Calculations on Fe4Co5 (I4/mmm) with DFT (PBEsol) yield a mean surface energy of the equilibrium shape of 2.743 J/m², a flatness of the equilibrium shape of 1, an elongation of the equilibrium shape of 1.02, a sphericity of the equilibrium shape of 0.96 and a formation energy of a 5 nm particle of 0.261 eV per atom.
Measurements on Ba2DyBiO6 (Fm-3m) find a volume of 15.81 Å³/atom (diffraction). Calculations on Ba2DyBiO6 (Fm-3m) with r2SCAN meta-GGA yield a volume of 15.9 Å³ per atom.
Calculations on the (20-21) surface of Mn3Pt (P63/mmc) with r2SCAN meta-GGA yield a work function of 4.37 eV.
Calculations on rhombohedral double perovskite La₂NiMnO₆ with HSE06 hybrid DFT yield a formation energy of -2.69 eV per atom.
Calculations on trigonal Pd₂Pt (P-3m1, #164) with r2SCAN meta-GGA yield a formation energy of -0.02 eV per atom.
Calculations on monoclinic Bi₂(SeO₃)₂(SeO₄) (C2/c, #15) with r2SCAN+rVV10 yield a density of 6.23 g/cm³, an energy above competing phases of -23 meV/atom and a cohesive energy of 3.84 eV/atom.
Calculations on monoclinic Cu₅V₂O₁₀ (P2₁/c, #14) with r2SCAN+U, for its lowest face yield a surface energy of 0.39 J/m² and an ionisation energy of the face of 6.09 eV.
With r2SCAN meta-GGA, we obtain for NaInW2O8 (P2/c) a net magnetic moment of 0.00 μB per atom.